DFT results

Q: What does DFT-LDA give for Ag$_{2}$GeTe$_{2}$S (space group Cmc2$_{1}$)?
A: The volume is 26.4 Å³ per atom.

Q: What does DFT-LDA give for SbSeO (space group I4/mmm)?
A: The volume is 18.9 Å³ per atom.

Task: estimate the SevenNet-0 (machine-learned potential) result for Y$_{2}$C$_{3}$N$_{6}$ (space group C2/m).
Answer: volume 13.1 Å³ per atom

Q: What does GGA-PBEsol give for MgBi$_{2}$F$_{8}$ (space group C2/m)?
A: The volume is 14.2 Å³ per atom.

Q: What does SevenNet-l3i5+D3(BJ) (machine-learned potential) give for Al$_{2}$NP (space group Pmc2$_{1}$) (-1.5% uniaxial strain parallel to [010])?
A: The volume is 14.1 Å³ per atom.

Task: estimate the PET-OMAD-S (machine-learned potential) result for Co$_{3}$NiSi$_{8}$ (space group Pm$\bar{3}$m).
Answer: volume 12.6 Å³ per atom

Task: estimate the SevenNet-0 (machine-learned potential) result for Zr2CO (space group R-3m) (-1% uniaxial strain along [0001]).
Answer: volume 12.7 Å³ per atom

Q: What does WC give for Na$_{3}$InP$_{2}$ (space group Ibam)?
A: The volume is 24.6 Å³ per atom.
In the lab, Na3InP2 (P21/c) shows a volume of 22.15 Å³/atom (diffraction).

Task: estimate the r2SCAN+D3(BJ) result for Al4P2AsSb (space group R3m) (+3% biaxial strain in the (0001) plane).
Answer: volume 23.9 Å³ per atom

Q: What does SevenNet-0 (machine-learned potential) give for Y$_{2}$BiSbTe$_{6}$ (space group Pm)?
A: The volume is 33.3 Å³ per atom.

Task: estimate the vdW-DF2 result for Rh$_{5}$Pt (space group P4/mmm).
Answer: volume 15.7 Å³ per atom

Q: What does MACE-MPA-0 (machine-learned potential) give for CdTiTeO$_{6}$ (space group P312)?
A: The volume is 12.7 Å³ per atom.

Q: What does r2SCAN+rVV10 give for ordered MoSSe$_{0.5}$Te$_{0.5}$ (space group P3m1)?
A: The volume is 20.4 Å³ per atom.

Q: What does r2SCAN meta-GGA give for VMoSiGe$_{3}$ (space group Cm)?
A: The volume is 14.3 Å³ per atom.

Q: What does HSE06 hybrid DFT give for AgAlS$_{2}$ (space group R$\bar{3}$m) (-3.6% uniaxial strain parallel to [1$\bar{1}$00])?
A: The volume is 19.3 Å³ per atom.
Experimentally, unstrained AgAlS2 (P3m1) has a volume of 18.14 Å³/atom (diffraction).

Q: What does N12 give for MoAs (space group P4/nmm)?
A: The volume is 15.0 Å³ per atom.